Computed values

clinocervantite (diantimony tetroxide), under uniaxial strain of +1.5% in the [100] direction by HSE06@PBE => calculated smallest direct gap 3.322 eV; vs measured: unstrained SbO2 (Pna21): band gap 3.26 eV (powder, UV-vis absorption at room temperature)
BaPbRu2O6 in I-42m by DFT-PBEsol => DOS within ~0.2 eV of EF 0.481 states/eV per atom, degree of spin polarisation around EF -15.34 %, largest atomic spin magnetic moment 0.978 μ_B
CrSeTe in P3m1, applied [0001]–[11-20] shear of +2.25% by DFT-r2SCAN => magnetic moment 0.82 μB per atom
In3AlB2N6 in Cm by DFT-r2SCAN => minimum first-shell distance around N 1.489 Å, longest center-to-vertex distance in the N coordination polyhedron 1.889 Å
Cu2NF in P-4m2 by DFT-PBEsol => DOS within ~0.2 eV of EF 0.336 states/eV per atom, avg. Fermi velocity vF 3.441 10⁵ m/s
strontium nitride fluoride in R-3m by DFT-PBE (remark: doubtful) => orientationally averaged effective hole mass (harmonic average) 2.842 m_0
LiIn3 in Pm-3m by DFT-PBEsol => density 6.562 g/cc, nearest-neighbor distance averaged over all atoms 3.156 Å, lattice parameter a 4.463 Å, mean bond length between the Li site and its 12 nearest neighbours 3.156 Å
aluminium chloride, free-standing 2D crystal, under an in-plane biaxial strain of +1% by PET-OMat-S (machine-learned potential) => strain energy 1.288 meV per atom, avg. in-plane σ2D (tension > 0) 0.515 N/m
wurtzite aluminum antimonide by GW (G₀W₀@PBE) => calculated smallest direct gap 1.646 eV; vs measured: AlSb (F-43m): smallest direct gap 2.21 eV (298 K)
TaNbC2 in P-6m2 by PET-OMAD-S (machine-learned potential) => bulk modulus K 240 GPa
Ruddlesden-Popper Sr2ZrO4 in I4/mmm, ε_biax = +1.6% in the (001) plane by DFT-r2SCAN => orientationally averaged effective hole mass (harmonic average) 1.545 m_0, strain energy 5.888 meV per atom, average in-plane stress (tensile positive) 3.884 GPa
scheelite-type potassium pertechnetate, P = 12 GPa by MACE-MPA-0 (machine-learned potential) (remark: without LO-TO splitting) => highest optical phonon frequency at Γ 932 cm^-1
Na2Fe2B2O7 in P-31c by PBE+U => lattice parameter a 5.029 Å, c lattice constant 15.62 Å
GeHf2N4 in P21/m by DFT-PBE => electron effective mass m* 0.42 m_0
B2 WMo in Pm-3m by DFT-PBE => E_f -0.01 eV/atom
molybdenum mononitride in P63mc by PET-OMAD-S (machine-learned potential) => V/N 11.5 Å³ per atom
cubic Ti3Sb, under uniaxial strain of -3% in the [110] direction by PET-OMAD-S (machine-learned potential) => V/N 17.0 Å³ per atom; vs measured: unstrained Ti3Sb (Pm-3n): volume 17.76 Å³/atom (diffraction)
ZrSeN2S in I-4m2 by DFT-PBEsol => DOS within ~0.2 eV of EF 0.530 states/eV per atom
Re2OsB2 in P4/mbm by DFT-PBEsol => DOS within ~0.2 eV of EF 0.575 states/eV per atom
InGaSe2 in R3m by PBE+D3 => V/N 27.5 Å³ per atom
InSbTe3 in R3m, under uniaxial strain of +1% in the [11-20] direction by PBE+D3(BJ) => strain energy 0.419 meV per atom, uniaxial stress (tension positive) 0.440 GPa
SrY2SnO6 in R32 by SevenNet-l3i5+D3(BJ) (machine-learned potential) (remark: without LO-TO splitting) => highest optical phonon frequency at Γ 657 cm^-1
Ge3Bi2Te6 in R3m, ε_biax = +1.6% in the (0001) plane by DFT (LDA) => DOS within ~0.4 eV of EF 0.196 states/eV per atom
Ti2S3Se in P3m1 by DFT (LDA) => V/N 18.5 Å³ per atom